Calculated properties

As measured, ZnI2O6 (P21) has an optical gap of 3.9 eV (at room temperature, by optical absorption). When ZnI2O6 [P21] is calculated with AM05 (remark: doubtful: it relaxed to a cell whose proportions differ from the given one's by over 8%), the calculated band gap is 2.1 eV.

When a two-dimensional (2D) nanosheet of MoTe2 is calculated with PBE0@PBE, the calculated band gap is 2.4 eV.

When orthorhombic In3GaP3Sb [No. 25] (strained +2.25% in shear between [001] and [100]) is calculated with DFT (PBEsol), the average nearest-neighbor distance ⟨dNN⟩ is 2.499 Å, the shortest Sb–neighbor distance in the first coordination shell is 2.739 Å and the longest Sb bond length in the first coordination shell is 2.760 Å.

When trigonal ScB5N6 [No. 156] is calculated with PBE+D3(BJ) (remark: doubtful: the average over energy may be far from the value at the Fermi level itself, and can even change the other way), the density of states N(E) averaged over approximately EF ± 0.4 eV is 0.105 states/eV per atom.

When a two-dimensional (2D) nanosheet of Sn2ZrSe6 is calculated with HSE06@PBE, the ionization potential (IP) is 6.3 eV.

We ran LDA (VWN) on trigonal PbSiP2 [No. 156] (remark: doubtful: the gap is so narrow that the bands may be crossed or inverted) and found that its calculated minimum direct energy gap is 0.741 eV.

We ran DFT (PBEsol) on orthorhombic CsTlP2S6 [No. 44] and found that its E_f is -0.5 eV atom⁻¹.

When monoclinic YLuTa2O8 [No. 3] (at p = 3 GPa) is calculated with MACE-MPA-0+D3(BJ) (machine-learned potential), the atomic volume is 12 A^3/atom.

We ran MACE-MPA-0 (machine-learned potential) on orthorhombic ordered Hf0.5Zr0.5Si [No. 26] and found that its E_f is -0.9 eV atom⁻¹.

We ran SCAN on Cs3ScCl6 [Fm-3m] and found that its calculated minimum direct energy gap is 4.706 eV.

As measured, InTe (P63/mmc) has a band gap of 1.8 eV (film, 2 layers, scanning tunnelling spectroscopy). We ran PBE+D2 on hexagonal InTe [No. 194] and found that its calculated band gap is 0.3 eV.

We ran DFT (PBEsol) on tetragonal PrAu2Al2 [No. 129] (biaxial ε∥ = +1.5%, (110) plane) and found that its total magnetic moment per atom is 0.5 μB/atom.

We ran r²SCAN+D3(BJ) on trigonal Pb2CGe [No. 156] and found that its E_f is 1.0 eV atom⁻¹.

In the lab, unstrained NbB2 (P6/mmm) shows a = 3.11, c = 3.268 Å (powder, 300 K, X-ray diffraction). In the lab, unstrained NbB2 (hexagonal, P6/mmm) shows a density of 6.97 g/cm³. When AlB2-type NbB2 [No. 191] (+2% strain applied along the [0001] axis) is calculated with DFT (PBEsol), the a is 3.079 Å, the cell parameter along the c axis is 3.357 Å, the density ρ is 6.899 g/cm^3, the average nearest-neighbor distance ⟨dNN⟩ is 2.000 Å, the shortest Nb–neighbor distance in the first coordination shell is 2.445 Å and the longest Nb bond length in the first coordination shell is 2.445 Å.

We ran DFT (PBEsol) on orthorhombic CdZn4SSe4 [No. 44] (remark: doubtful) and found that its average ε∞ is 7.258 and its mean long-wavelength refractive index is 2.694.

When NbSeTe [P63mc] is calculated with rev-vdW-DF2, the atomic volume is 25 A^3/atom.

When trigonal In3GaSe2S2 [No. 156] (biaxial ε∥ = -3.6%, (0001) plane) is calculated with PBE+D3(BJ), the a is 3.739 Å, the cell parameter along the c axis is 16.60 Å, the density ρ is 5.257 g/cm^3, the average nearest-neighbor distance ⟨dNN⟩ is 2.519 Å, the shortest In–neighbor distance in the first coordination shell is 2.504 Å and the longest In bond length in the first coordination shell is 2.772 Å.

We ran DFT (r2SCAN) on monoclinic RbKNiO2 [No. 15] and found that its maximum local spin moment is 1.590 μB.

When CSi2O6 [C222] is calculated with DFT (r2SCAN), the atomic volume is 11 A^3/atom.

Measurements on Rh (Fm-3m) at ambient pressure find a volume of 13.75 Å³/atom (diffraction). When Rh [Fm-3m] (at 6 GPa) is calculated with DFT (LDA), the atomic volume is 13 A^3/atom.

When a two-dimensional (2D) nanosheet of MoSeTe (biaxial strain ε∥ = +2.4%) is calculated with AM05, the strain energy Es is 14.05 meV per atom and the avg. in-plane σ2D (tension > 0) is 2.675 N/m.

We ran DFT (PBEsol) on cubic SrFeO3 (antiferromagnetic order between adjacent (110) planes) and found that its atomic volume is 11 A^3/atom.

As measured, unstrained YPO4 (I41/amd) has a highest zone-centre phonon of 1058 cm⁻¹ (Raman). We ran DFT (PBEsol) on tetragonal YPO4 [No. 141] (at the lattice parameters of ScPO4) (remark: without LO-TO splitting) and found that its highest phonon wavenumber at q = 0 (without LO–TO splitting) is 1152 1/cm.

We ran DFT (PBE) on monoclinic Zn2GeSiN4 [No. 7] (-1.5% strain applied along the [001] axis) and found that its hole effective mass (harmonic mean over directions) is 1.091 m₀, its strain energy Es is 1.992 meV per atom and its tension-positive uniaxial stress is -3.696 GPa.